DFT results

compound; space group; system; theory; remark; result; experimental value
rhombohedral KTbS2; R-3m; -; DFT (r2SCAN); -; ΔE_f -2.19 eV atom⁻¹; -
monoclinic Na2LiYH6; P2_1/c; -; DFT (r2SCAN); -; "volumetric mass density 1.85 g/cc; energy above the convex hull of competing phases 185 meV/atom; cohesive energy (E_coh) 2.50 eV atom⁻¹"; -
cubic ScW2; Fd-3m; (1 1 0)-oriented surface; DFT (r2SCAN); -; surface energy 2.60 J m-2; -
ZrNi2Si2; I4/mmm; -; a calculation of the electrons' pair interaction (RPA screening on LDA's bands, with Morel-Anderson retardation); -; Coulomb pseudopotential μ* for a phonon energy of 25 meV 0.11; -
Ca(PF6)F; P-1; -; DFT (r2SCAN); -; "volumetric mass density 3.19 g/cc; energy above the convex hull of competing phases -19 meV/atom; cohesive energy (E_coh) 4.59 eV atom⁻¹"; -
monoclinic CaYCuI6; C2; -; r²SCAN+rVV10; -; calculated lowest direct bandgap 2.07 eV; -
H in Pd with 1000 ppm vacancies at 130 °C; -; -; DFT (PBE); -; "E_m 0.251 eV; binding energy of the trapping center 0.150 eV"; -
trigonal ZnInIO6; P312; -; r²SCAN+rVV10; -; ΔE_f -1.10 eV atom⁻¹; -
−2%-strained In4As3Sb; -; -; VASP (HSE06, coarse mesh); -; "radiative coefficient B 0.254 10⁻¹⁰ cm³/s; common logarithm of the Auger coefficient for the direct ehh process -25.78 cm⁶/s; height of the lowest X or L valley 0.884 eV"; -
+1.5%-strained H3C–Si–CH2–Si(O)(O)–F dimer structure; -; -; DFT (PBE); -; "destabilization energy from strain and crowding 0.92 eV per dimer; ionization energy 4.57 eV"; -
TlCuBeSe2; Pmc21; -; r²SCAN+rVV10; -; V/N 19.7 Å^3/atom; -
MoSi2-type Ti2Pd; I4/mmm; (1 0 3)-oriented surface; r²SCAN+rVV10; -; E_vac − E_F 4.27 eV; -
cubic ThRu; Pm-3m; -; r²SCAN+rVV10; -; "volumetric mass density 12.53 g/cc; energy above the convex hull of competing phases 208 meV/atom; cohesive energy (E_coh) 6.88 eV atom⁻¹; DOS at E_F 0.32 per eV per atom"; -
tetragonal YZrTe; P4/nmm; -; DFT (PBE); -; ΔE_f -0.84 eV atom⁻¹; -
cubic zinc dioxide; -; -; r²SCAN+rVV10; -; calculated band gap E_g 2.86 eV; ZnO2 (Pa-3): band gap 4.6 eV (nanostructure, optical absorption)
orthorhombic MgOs3B4; Cmcm; H_i; DFT (r2SCAN); -; "E_b of one added H atom -0.38 eV; V(host + one H atom) − V(host) 2.2 Å³; change in total magnetic moment of the cell on adding one H atom 0.00 Bohr magnetons"; -
AlSb, doped with 10^19.3 cm⁻³ Ge, grown at 800 °C with anion share 0; -; -; our DFT code (r²SCAN); -; "log10 of the hole concentration in cm⁻³ 19.30; log10 of the solid solubility limit in atoms/cm³ 20.32; chemical potential excess over saturation -0.484 eV"; -
hexagonal YMgNi; P-62m; -; DFT (r2SCAN); -; V/N 20.0 Å^3/atom; -
BaLaCuO4; C2/m; -; DFT (r2SCAN); -; net magnetic moment μ 0.00 μ_B/atom; -
GaP/Si7Ge (anion first, ε = +1% in Si7Ge); -; -; HSE06 with PBE spin-orbit shift and PBE potential alignment; positive if it keeps its carrier in the second material; "ΔE_v 0.114 eV; CB offset 1.02 eV"; -
orthorhombic Cs2Na3InO4; Ibam; -; DFT (r2SCAN); -; ΔE_f -1.49 eV atom⁻¹; -
hexagonal Cs2LiScBr6; P6_3mc; -; r²SCAN with spin-orbit coupling, ΔSCF scaled to measurement; -; position of the A absorption band of Bi³⁺ 3.30 eV; -
tetragonal Ta2Se; P4/nmm; (0 0 1)-oriented surface; DFT (PBE); -; surface energy 0.02 J m-2; -
YPd2P2; I4/mmm; -; r²SCAN+rVV10; -; "volumetric mass density 7.42 g/cc; energy above the convex hull of competing phases 35 meV/atom; cohesive energy (E_coh) 5.10 eV atom⁻¹; DOS at E_F 0.23 per eV per atom"; -